According to r2SCAN+rVV10, Cd₁₁Zn₄PtTe₁₆ [I4̄2m] has a bulk modulus of 45 GPa.
At the r²SCAN level, SrGa2As2 [P63/mmc] shows a bulk modulus of 58 GPa.
According to r²SCAN, NbMo₄Ni₄P₄ [I4/m] has a bulk modulus of 249 GPa.
According to r²SCAN, β-Ti₃Au has a bulk modulus of 145 GPa.
At the r²SCAN level, Co3Ga4 [R-3m] shows a bulk modulus of 142 GPa.
At the r2SCAN+rVV10 level, Cd5TeSe4 [I-4m2] shows a bulk modulus of 52 GPa.
According to r²SCAN, Mg7NiO8 [Fm-3m] has a bulk modulus of 173 GPa.
At the r2SCAN+rVV10 level, KPt₆TlB₂ [P6/mmm] shows a bulk modulus of 175 GPa.
According to r²SCAN, ordered Hf₂.₅Zr₀.₅N₂ [C2/m] has a bulk modulus of 212 GPa.
According to r2SCAN+rVV10, Sc₂GaTe [P6₃/mmc] has a bulk modulus of 68 GPa.
According to r2SCAN+U, mcbirneyite (Cu₃V₂O₈) has a bulk modulus of 78 GPa. When it is measured, the bulk modulus is 52 GPa (high-pressure synchrotron X-ray diffraction).
At the r2SCAN+rVV10 level, Hf₃PSe₃ [I4₁32] shows a bulk modulus of 87 GPa.
According to r2SCAN+rVV10, Cu₂CdSiSe₂S₂ [C2] has a bulk modulus of 78 GPa.
At the r2SCAN+rVV10 level, KLaCuTe4 [P4/nmm] shows a bulk modulus of 37 GPa.
At the r²SCAN level, Sc₂CoIn [Fm3̄m] shows a bulk modulus of 85 GPa.
At the r²SCAN level, ordered NiSn₀.₂₅Ge₀.₇₅ [P2₁/m] shows a bulk modulus of 136 GPa.
At the r²SCAN level, GdCo₃B₂ [P6/mmm] shows a bulk modulus of 203 GPa.
At the GGA-PBEsol level, V3AsN [Cmcm] shows a bulk modulus of 216 GPa.
According to r²SCAN, BaZnGeSe₄ [Ama2] has a bulk modulus of 29 GPa.
According to r2SCAN+rVV10, MgCr₂F₁₂ [R3̄] has a bulk modulus of 23 GPa.
According to r²SCAN, HfVGe [I4/mmm] has a bulk modulus of 142 GPa.
At the r2SCAN+rVV10 level, K₂PdC₂ [P3̄m1] shows a bulk modulus of 40 GPa.
According to r²SCAN, Sr₆Al₇O₁₆ [I4̄3d] has a bulk modulus of 100 GPa.
At the r2SCAN+rVV10 level, LiBeBO3 [P21/c] shows a bulk modulus of 102 GPa.